BeF<sub>2</sub> (P4<sub>2</sub>/nmc, #137) by r2SCAN0 => volume 10 Å³/atom [experimental value: BeF2 (P6222): volume 12.43 Å³/atom (diffraction)]